DFT results

In4Mg2Se3S5 (space group Cm) by r2SCAN+rVV10 -> volume 23.5 Å³ per atom
AlF3 (space group Im-3) by r2SCAN -> volume 11.0 Å³ per atom [measured: AlF3 (R-3c): volume 10.92 Å³/atom (diffraction)]
In3CsTe4 (space group C2/c) by r2SCAN+rVV10 -> volume 41.0 Å³ per atom
Y6Bi5Te7 (space group Pccm) by r2SCAN+rVV10 -> volume 29.4 Å³ per atom
BiZn3CdSb7 (space group P21) by r2SCAN+rVV10 -> volume 32.2 Å³ per atom
Sc2Si4O11 (space group C2/c) by HSEsol -> volume 11.1 Å³ per atom
K5InSe4 (space group P21/c) by r2SCAN+rVV10 -> volume 33.3 Å³ per atom
TaHgSe2 (space group P-6m2) by r2SCAN+rVV10 -> volume 24.1 Å³ per atom
WAl4 (space group Cm) by r2SCAN -> volume 15.8 Å³ per atom
SiC (space group P6cc) by r2SCAN -> volume 12.8 Å³ per atom [measured: SiC (R3m): volume 10.36 Å³/atom (diffraction)]
PdBaP2O7 (space group C2/m) by r2SCAN+rVV10 -> volume 14.6 Å³ per atom
Sc4AsSe3 (space group R-3m) by r2SCAN -> volume 20.7 Å³ per atom
VAuCu2Se4 (space group P31) by r2SCAN -> volume 23.4 Å³ per atom
TaOBr3 (space group P21/m) by r2SCAN -> volume 30.6 Å³ per atom
double perovskite TiCoPr2O6 by r2SCAN+U -> volume 12.2 Å³ per atom
HfZr3O8 (space group P1) by r2SCAN -> volume 11.3 Å³ per atom